Crystal, Symmetry, Case, Method, Remark, Cell volume per atom [A^3/atom], experiment
tetragonal CuNi₂Zr, "I4̄m2, #119", -, DFT-PBEsol, -, 13.0, -
AgSn2, R-3m, -, MACE-MPA-0 (machine-learned potential), doubtful: it relaxed to a cell whose proportions differ from the given one's by over 8%, 26.5, -
WVN2, P-6, -, vdW-DF2, -, 10.1, -
SiGe, P3m1, -, PET-OMat-S (machine-learned potential), -, 22.0, -
tetragonal AgAsSc₂Se₂, "I4̄m2, #119", uniaxially strained by +1% along [100], revTPSS, -, 27.7, -
trigonal As₄Au₂Ba₃Hg₂, "P3̄m1, #164", -, revPBE0, -, 28.1, -
GeTiO4, Cc, +2% biaxial strain in the (100) plane, r2SCAN+D3(BJ)-ATM+SOC, "doubtful: the cells may differ in a second way, such as a distortion that only some of them made, so their differences needn't come from the stated change", 19.5, -
Mg6IrRh2, P-3m1, -, DFT-PBEsol, -, 16.4, -
NbW4Mo, C2/m, -, WC, -, 16.0, -
cubic NbSn, "P2₁3, #198", -, SevenNet-l3i5 (machine-learned potential), -, 20.4, -
tetragonal ordered SnSe₀.₈Te₀.₂, "I4/mmm, #139", -, DFT-r2SCAN, -, 28.3, -
tetragonal Sb₂V, "I4/mcm, #140", "(110) biaxial strain, ε = -1%", DFT (LDA), -, 18.9, "unstrained Sb2V (I4/mcm): volume 20.18 Å³/atom (293 K, diffraction)"
monoclinic SSeZr, "P2₁/m, #11", -, r2SCAN+D3(BJ), -, 24.3, -
orthorhombic Cu₂S₃Si, "Imm2, #44", "(010) biaxial strain, ε = -1.5%", DFT-HSE06, -, 17.5, -
tetragonal HfS₄Sn, "I4̄, #82", -, DFT (LDA), doubtful: it relaxed to a cell whose proportions differ from the given one's by over 8%, 25.4, -
tetragonal AgAuBaGe₂, "I4̄m2, #119", -, LAK, -, 24.4, -
orthorhombic GeSi₂Ti₂, "Immm, #71", -, DFT-r2SCAN, -, 15.4, -
Ti2Ni, I4/mmm, -, MACE-MPA-0 (machine-learned potential), -, 14.8, Ti2Ni (Fd-3m): volume 14.94 Å³/atom (diffraction)
trigonal AsB₄N₃, "P3m1, #156", "(0001) biaxial strain, ε = -1.2%", GFN1-xTB (tight binding), -, 7.6, -
Mg2AgSb, Fm-3m, -, DFT-r2SCAN, -, 21.2, -
Cd2SeTe, P4/nmm, -, MS-PBEl, -, 25.8, -
hexagonal ordered Ta₂CSi₀.₅Ge₀.₅, "P6̄m2, #187", -, DFT-HSE06, -, 13.9, -
full-Heusler Ru₂SnZr, -, "(001) biaxial strain, ε = +0.5%", rev-vdW-DF2, -, 17.1, -
rhombohedral Al₄InN₄Sb, "R3m, #160", -, DFT-PBEsol, -, 14.0, -
orthorhombic CN₃Ti₂W₂, "Pmm2, #25", -, DFT-PBEsol, -, 10.0, -
rhombohedral GeSnTe₃, "R3̄, #148", -, r2SCAN+rVV10, -, 31.3, -
cubic CrV, "Pm3̄m, #221", -, DFT-r2SCAN, -, 12.1, -
ScInGa2N4, P3m1, -, DFT (LDA), -, 12.8, -
hexagonal GaMg₄Pt₂Si, "P6̄m2, #187", -, PET-OMAD-S (machine-learned potential), -, 17.1, -
InBiTe2, C2/m, -, DFT-r2SCAN, -, 38.1, -
orthorhombic CdO₆PtSn₂, "Cmmm, #65", P = 1.5 GPa, PET-OMat-S (machine-learned potential), -, 13.0, -
orthorhombic C₃Ge₇, "Imm2, #44", -, DFT-HSE06, -, 15.8, -